Calculated properties

In experiments on LuLaO3 (Pnma), the optical gap is 5.6 eV (at an unstated temperature, on a single crystal). Within DFT-r2SCAN, LuLaO$_3$ [P3m1] (+0.8% [0001] uniaxial strain) is found to have a calculated smallest direct gap of 4.888 eV.
Sn$_3$GeO$_4$ [C2/m] (+3% [001] uniaxial strain) was studied in rev-vdW-DF2, where its calculated smallest direct gap equals 0.590 eV.